PBEsol predicts that Cd1 O6 Te1 Ti1 (space group P-31m) has a density of states within about 0.4 eV of the Fermi energy of 0.410 states/eV per atom and a configurational energy (P312 ordering taken as zero) of 179.8 meV per atom.
PBEsol gives Rb3NbO4 (space group I-42m) (+4.5% biaxial strain in the (100) plane, other dimensions held) an effective mass of electrons of 0.60 m_e.
PBEsol gives Ti2SiN (space group R-3m) a C13 of 124.0 GPa, a C33 of 346.4 GPa, a C44 of 31.39 GPa, a Poisson's ratio νH in the Hill approximation of 0.371, a speed of sound (longitudinal, polycrystalline) of 7.364 km s⁻¹ and a transverse sound velocity vt of the polycrystalline aggregate of 3.340 km s⁻¹.
LDA gives Y2MnCuSi4 (space group Amm2) a total magnetic moment per atom of 0.1 μ_B/atom.
HSE06 predicts that F8 K2 Lu1 Y1 (space group P4/mmm) has a calculated Eg (direct) of 8.976 eV.
WC predicts that ordered LiTaSe0.5Te1.5 (space group P3m1) has an effective mass of electrons of 0.41 m_e.
r²SCAN predicts that Zr2CoNiPb2 (space group P-4m2) has a total magnetic moment per atom of 0.2 μ_B/atom.
PET-OMat-S (machine-learned potential) predicts that Ga1 Hg2 Na1 S1 Se3 (space group Cm) has a bulk modulus K of 37 GPa.
PBEsol predicts that CaC2 (calcium acetylide) (space group I4/mmm) (at 8 GPa) has a volume strain εV of -10.23 %.
r²SCAN predicts that MnSn2 (space group I4/mcm) (+2.4% biaxial strain in the (110) plane, other dimensions held) has a mean nearest-neighbour distance of 2.921 Å, a min. Sn–1NN distance of 2.915 Å and a longest Sn bond length in the first coordination shell of 3.672 Å.
r²SCAN predicts that NbVN2 (space group Pmm2) has a density of states within about 0.4 eV of the Fermi energy of 0.158 states/eV per atom and a configurational energy (Imm2 ordering taken as zero) of 21.50 meV per atom.
r²SCAN predicts that ordered Al0.625Ga0.375P0.75Sb0.25 (space group Cm) has a formation enthalpy of -0.5 eV atom⁻¹.
HSE06 predicts that La1 Pb1 (space group I41/amd) has a density of states within about 0.2 eV of the Fermi energy of 0.537 states/eV per atom and an average Fermi velocity of 6.196 10⁵ m/s.
PBEsol gives Co1 Mo1 Nb1 (space group Cm) a density of states within about 0.4 eV of the Fermi energy of 1.038 states/eV per atom.
PBEsol predicts that LiHg2GaSe4 (space group I-4) (remark: doubtful) has a static dielectric constant κ of 16.
LDA predicts that RbAg3I6 (space group Cmmm) (at 1.5 GPa) has a calculated Eg of 0.0 eV.
DSH gives BaSrSbBr (space group R3m) a calculated Eg (direct) of 2.323 eV.
SevenNet-0+D3(BJ) (machine-learned potential) gives Hf1 S4 Se6 Sn4 (space group P3m1) (+2% biaxial strain in the (0001) plane, other dimensions held) an energy relative to the unstrained structure of 7.457 meV per atom and a mean biaxial stress (tension positive) of 2.389 GPa.
rSCAN predicts that ordered BiSbS0.5Te2.5 (space group R3m) (+2% uniaxial strain along [11-20]) has a directionally averaged hole effective mass (harmonic mean) of 0.833 m_e.
HSE06 predicts that C1 Cs1 F1 O3 Sr1 (space group P-6m2) (-3% biaxial strain in the (11-20) plane, other dimensions held) has a mean nearest-neighbour distance of 1.842 Å, a min. Sr–1NN distance of 2.403 Å and a longest Sr bond length in the first coordination shell of 2.707 Å.
r²SCAN gives Cu1 Pt7 (space group Fm-3m) (+1% uniaxial strain along [111]) a V/N of 15 A^3/atom. Measurements on unstrained Cu1 Pt7 (Fm-3m) find a volume of 14.77 Å³/atom (diffraction).
PBEsol gives Fe4 Ni1 Pt1 (space group P6/mmm) (remark: doubtful) a spin-orbit-induced magnetic anisotropy energy (positive for an easy axis) of -0.418 meV per atom and a magnetocrystalline anisotropy constant K (K > 0 for an easy axis) of -5.864 MJ/m³.
PBEsol gives BaAgPS4 (space group I-4) (remark: doubtful: it relaxed to a cell whose proportions differ from the given one's by over 8%) a lowest Γ-point phonon frequency excluding acoustic modes (imaginary reported as negative) of -43.97 cm-1, a strong optical absorption onset E_onset at 10 μm⁻¹ of 3.117 eV, a reflectivity at 589 nm of 21.34 %, a RI at 589 nm of 2.717, an extinction coefficient κ (λ = 589 nm) of 0.017 and a RI at 193 nm of 1.893.
PBEsol predicts that Ti4MoGeSi2 (space group Imm2) has a V/N of 15 A^3/atom.
HSE06 predicts that B12 Nb1 (space group Fm-3m) (remark: doubtful: it includes the strain energy of another functional's geometry) has a formation enthalpy of 0.0 eV atom⁻¹.
MACE-MPA-0 (machine-learned potential) predicts that Al4 Co1 Cu2 (space group C2/m) has a V/N of 13 A^3/atom.
HSE06 gives Be1 Hg4 Se5 (space group I-4) (-0.8% biaxial strain in the (100) plane) a calculated Eg (direct) of 0.586 eV.
PBEsol predicts that Fe1 P1 Ta4 (space group P4/mcc) (+2.4% biaxial strain in the (001) plane) (remark: doubtful: two programs disagree under PBEsol) has a RI at 589 nm of 4.558, an extinction coefficient κ (λ = 589 nm) of 3.407 and an extinction coefficient κ (λ = 193 nm) of 2.758.
PBEsol+D3(BJ) predicts that CsSnBiBr6 (space group P-31m) (remark: doubtful: it includes the strain energy of another functional's geometry) has a formation enthalpy of -1.2 eV atom⁻¹.
HSE06+D3 predicts that C18H15NO2 (space group P21) (at 1.5 GPa) has a calculated Eg (direct) of 4.358 eV and a directionally averaged hole effective mass (harmonic mean) of 3.006 m_e.
vdW-DF3-opt1 predicts that ordered Zr0.75Ti0.25Bi (space group P3m1) has a V/N of 25 A^3/atom.
PET-OMAD-S (machine-learned potential) predicts that Al5 Sc3 (space group Cmmm) has a Voigt–Reuss–Hill shear modulus of 51.69 GPa, a Hill-averaged Young's modulus of 122.8 GPa, a Poisson's ratio νH in the Hill approximation of 0.188, a speed of sound (longitudinal, polycrystalline) of 6.577 km s⁻¹, a transverse sound velocity vt of the polycrystalline aggregate of 4.077 km s⁻¹ and a Debye temperature from elastic constants of 510.6 K.